Computed values

## In₄AlAs₅ [R3m]
HSE06 hybrid DFT results
calculated E_g: 0.68 eV

## CoCuAl₂(110) slab [Fm-3m]
r2SCAN meta-GGA results
work function: 4.76 eV

## NaGdTiO₄(001) slab [P-42₁m]
r2SCAN meta-GGA results
ionisation energy: 5.15 eV

## GdZr6TaO16 [I-4m2]
r2SCAN meta-GGA results
D_calc: 6.90 g/cc
signed distance to the hull of all other phases (positive above): 50 meV/atom
E_coh: 7.43 eV/atom

## germanium(IV) sulfide [I-42d]
HSE06 hybrid DFT results
calculated smallest direct gap: 3.78 eV
calculated band gap with SOC: 3.75 eV
expt.: GeS2 (phase not stated): band gap 3.4 eV

## Ti6Ru8Sb3 [P3m1]
r2SCAN meta-GGA results
formation energy: -0.68 eV/atom

## LuSc₇RuPd₅CuAu [P4/nmm], hydrogen interstitial
r2SCAN meta-GGA results
binding energy of an extra hydrogen atom to the host lattice: 1.11 eV
relaxation volume Ω_rel of an interstitial hydrogen atom: 0.2 Å3
Δμ_tot of the cell upon incorporation of a single H atom: 0.00 μ_B

## Ag₂ZnCl₄ [Fd-3m]
LAK results
cell volume per atom: 24.0 Å³/atom

## LiBiO₂(OH)₂ [P2₁/c]
r2SCAN+D4 results
D_calc: 6.27 g/cc
signed distance to the hull of all other phases (positive above): -1 meV/atom

## K₂Ag(HF₂)I₂(130) slab [C222₁]
r2SCAN+rVV10 results
specific surface energy: 0.27 J/m^2

## Bi₉AuNb₄W₄O₃₆ [Pm]
r2SCAN meta-GGA results
shear modulus: 44 GPa
modulus of elasticity in tension: 110 GPa

## NiSn₂ [Fm-3m]
r2SCAN meta-GGA results
total magnetic moment per atom: 0.00 μB per atom

## Ce₃Nb₂Si₃ [P6₃/mcm]
r2SCAN meta-GGA results
remark: the magnetic order is undecided
site magnetic moment (max.): 0.51 μ_B
magnetic polarization J: 0.14 T
abs((N_↑ − N_↓)/(N_↑ + N_↓)) at E_F: 47 %
magnetic energy difference ΔE = E_other − E_FM (lowest-energy other order): 0.1 meV per magnetic atom

## Rb₃BAs₂(011) slab [Immm], slab: large
the study of adsorption in HSE06 (starting from r2SCAN+rVV10's structures) results
H adsorption energy (HSE06): 1.11 eV

## beta-trilithium nitride
HSE06 hybrid DFT results
cell volume per atom: 8.3 Å³/atom
expt.: Li3N (P6/mmm): volume 11.36 Å³/atom (diffraction)

## ErMo15C8 [P1]
GGA-PBEsol results
cell volume per atom: 12.5 Å³/atom